Calculated properties

formula & space group & case & functional & remark & result & experimental value \\
\hline
Ag1 Ta1 & P4/nmm, No. 129 & - & rev-vdW-DF2 & - & cell volume per atom 17.9 Å³ per atom & - \\
Mo2 Se3 Te1 & Imm2, No. 44 & - & PBE+D3(BJ) & - & reciprocal of the direction-averaged inverse hole effective mass 1.141 mₑ & - \\
tetragonal TlInSe$_2$ & I4/mcm, No. 140 & - & LDA & without LO-TO splitting & maximum zone-center phonon frequency (no LO-TO splitting) 234 cm-1 & - \\
γ-CuTi-type ZrAg & - & - & LDA (VWN) & - & theoretical band gap 0.00 eV & - \\
As2Se3 & C2/m & - & LDA & - & theoretical band gap 0.48 eV & As2Se3 (amorphous): optical gap = 1.76 eV (298 K, Tauc gap) \\
face-centered cubic Ru & - & - & r2SCAN & - & cell volume per atom 13.6 Å³ per atom & Ru (P63/mmc): volume = 13.57 Å³/atom (diffraction) \\
Ta4WVC6 & P3m1 & - & PBE & - & cell volume per atom 10.8 Å³ per atom & - \\
TaNbN2 & Imm2 & - & PBEsol & - & electron effective mass 0.45 mₑ & - \\
TaW7 & C2/m & -2.25% biaxial strain in the (001) plane & PBEsol & - & cell length a 10.27 Å; b lattice parameter 8.755 Å; length of lattice vector c 2.804 Å; ρ 19.62 g/cm^3; average nearest-neighbor distance 2.674 Å; shortest bond length from W to its first coordination sphere 2.667 Å & - \\
Ba1 O6 Sr1 Ti2 & P4mm, No. 99 & +0.8% uniaxial strain parallel to [110] & PBEsol & - & cell volume per atom 12.3 Å³ per atom & - \\
Al2 N4 Nb1 O2 Ta1 & P1, No. 1 & -0.8% uniaxial strain parallel to [100] & PET-OMat-S (machine-learned potential) & - & elastic strain energy 0.316 meV/atom; axial stress under uniaxial loading (tensile positive) -0.755 GPa & - \\
O3 Sn1 Zn1 & C2/m, No. 12 & - & PBE+D3(BJ) & - & cell volume per atom 13.6 Å³ per atom & - \\